Computed values

- Al2 Cu1 Pd1 [P-3m1], constrained to the AuCuAl2 lattice: PBEsol (remark: without LO-TO splitting) maximum zone-center phonon frequency (no LO-TO splitting) 250 cm-1
- Co1 Pd2 Pt1 [P2/m]: EAM (force field) (remark: without LO-TO splitting) maximum zone-center phonon frequency (no LO-TO splitting) 248 cm-1
- ordered InSe0.5S0.5 [P3m1], at p = 3 GPa: PET-OMAD-S+D3(BJ) (machine-learned potential) (remark: without LO-TO splitting) maximum zone-center phonon frequency (no LO-TO splitting) 308 cm-1
- Fe1 Ni2 Pt1 [Fm-3m]: MACE-MPA-0 (machine-learned potential) (remark: without LO-TO splitting) maximum zone-center phonon frequency (no LO-TO splitting) 201 cm-1
- Co1 Fe1 Pt1 [P3m1]: PET-OMat-S (machine-learned potential) (remark: without LO-TO splitting) maximum zone-center phonon frequency (no LO-TO splitting) 255 cm-1
- Ga1 O4 Sc1 Zn1 [R3m]: CHGNet 0.3.0 (machine-learned potential) (remark: without LO-TO splitting) maximum zone-center phonon frequency (no LO-TO splitting) 596 cm-1
- Mg1 O4 Sc2 [I4/mmm]: rigid-ion Morse (force field) (remark: without LO-TO splitting) maximum zone-center phonon frequency (no LO-TO splitting) 905 cm-1
- CaCdF4 [P4/mmm], +1.6% biaxial strain in the (100) plane, other dimensions held: PBE (remark: without LO-TO splitting) maximum zone-center phonon frequency (no LO-TO splitting) 360 cm-1
- ZrGeO4 [I-4m2]: PBE (remark: without LO-TO splitting) maximum zone-center phonon frequency (no LO-TO splitting) 688 cm-1 [experimental value: ZrGeO4 (I41/a): highest zone-centre phonon = 802 cm⁻¹ (powder, Raman spectroscopy)]
- Ge1 Zr1 [Fm-3m]: LDA (remark: without LO-TO splitting) maximum zone-center phonon frequency (no LO-TO splitting) 257 cm-1
- Ga2 Ge1 O7 Si1 [Cm]: PBEsol (remark: without LO-TO splitting) maximum zone-center phonon frequency (no LO-TO splitting) 1102 cm-1
- NiCd4 [Im-3m]: PET-OMat-S (machine-learned potential) (remark: without LO-TO splitting) maximum zone-center phonon frequency (no LO-TO splitting) 217 cm-1
- Zn2CrGe2 [Imm2]: PET-OMat-S (machine-learned potential) (remark: without LO-TO splitting) maximum zone-center phonon frequency (no LO-TO splitting) 252 cm-1
- TiTa2NbO8 [C2/m]: PET-OMat-S (machine-learned potential) (remark: without LO-TO splitting) maximum zone-center phonon frequency (no LO-TO splitting) 653 cm-1
- Ge2 Hf1 Ta1 [P4/mmm]: r2SCAN (remark: without LO-TO splitting) maximum zone-center phonon frequency (no LO-TO splitting) 256 cm-1
- LiRhAl2 [Fm-3m], +2% biaxial strain in the (001) plane: PBE (remark: without LO-TO splitting) maximum zone-center phonon frequency (no LO-TO splitting) 438 cm-1
- I2 Sn1, two-dimensional crystal: PBE (remark: without LO-TO splitting) maximum zone-center phonon frequency (no LO-TO splitting) 140 cm-1
- Cd1 Mg6 Se2 Te5 [R3m]: MACE-MPA-0 (machine-learned potential) (remark: without LO-TO splitting) maximum zone-center phonon frequency (no LO-TO splitting) 283 cm-1
- Al2 N1 P1 [P3m1]: r2SCAN (remark: without LO-TO splitting) maximum zone-center phonon frequency (no LO-TO splitting) 660 cm-1
- δ-HfN: SCAN (remark: without LO-TO splitting) maximum zone-center phonon frequency (no LO-TO splitting) 497 cm-1
- Mg2ZrTiO6 [P4/mmm]: rigid-ion Morse (force field) (remark: without LO-TO splitting) maximum zone-center phonon frequency (no LO-TO splitting) 1073 cm-1
- alpha-alane (AlH3), -2% [0001] uniaxial strain: PET-OMAD-S (machine-learned potential) (remark: without LO-TO splitting) maximum zone-center phonon frequency (no LO-TO splitting) 1966 cm-1
- PdCo3 [Pmmm]: PET-OMat-S (machine-learned potential) (remark: without LO-TO splitting) maximum zone-center phonon frequency (no LO-TO splitting) 243 cm-1
- Ni2 Si1 [I4/mmm], constrained to the Pt2Si lattice: SevenNet-0 (machine-learned potential) (remark: doubtful; without LO-TO splitting) maximum zone-center phonon frequency (no LO-TO splitting) 229 cm-1
- ordered Hf0.5Zr0.5SiO4 [C222], +1% [100] uniaxial strain, lateral dimensions fixed: PBE (remark: without LO-TO splitting) maximum zone-center phonon frequency (no LO-TO splitting) 853 cm-1 [experimental value: unstrained Hf0.5Zr0.5SiO4 (alloy, I41/amd): highest zone-centre phonon = 1014 cm⁻¹ (Raman spectroscopy)]
- Cu4 P10 Si1 [R3m]: MACE-MPA-0 (machine-learned potential) (remark: without LO-TO splitting) maximum zone-center phonon frequency (no LO-TO splitting) 412 cm-1
- WSSe [P-3m1], -2.4% uniaxial strain along [1-100]: GFN1-xTB (tight binding) (remark: without LO-TO splitting) maximum zone-center phonon frequency (no LO-TO splitting) 431 cm-1 [experimental value: WSSe (Janus 2H-type monolayer, P3m1): highest zone-centre phonon = 420 cm⁻¹ (monolayer, 298 K, Raman)]
- Ge1 O6 Si1 Zr1 [P2]: MACE-MPA-0 (machine-learned potential) (remark: without LO-TO splitting) maximum zone-center phonon frequency (no LO-TO splitting) 979 cm-1
- Al1 Ga1 O3 [R32]: PBEsol (remark: without LO-TO splitting) maximum zone-center phonon frequency (no LO-TO splitting) 700 cm-1
- Hg3S2Se [P3m1]: PET-OMAD-S (machine-learned potential) (remark: without LO-TO splitting) maximum zone-center phonon frequency (no LO-TO splitting) 269 cm-1
- Ba2 O6 Pb1 Sn1 [Fm-3m]: MACE-MPA-0 (machine-learned potential) (remark: without LO-TO splitting) maximum zone-center phonon frequency (no LO-TO splitting) 671 cm-1
- ordered Zn0.5Cd0.5Te [P-4m2]: PET-OMat-S (machine-learned potential) (remark: without LO-TO splitting) maximum zone-center phonon frequency (no LO-TO splitting) 163 cm-1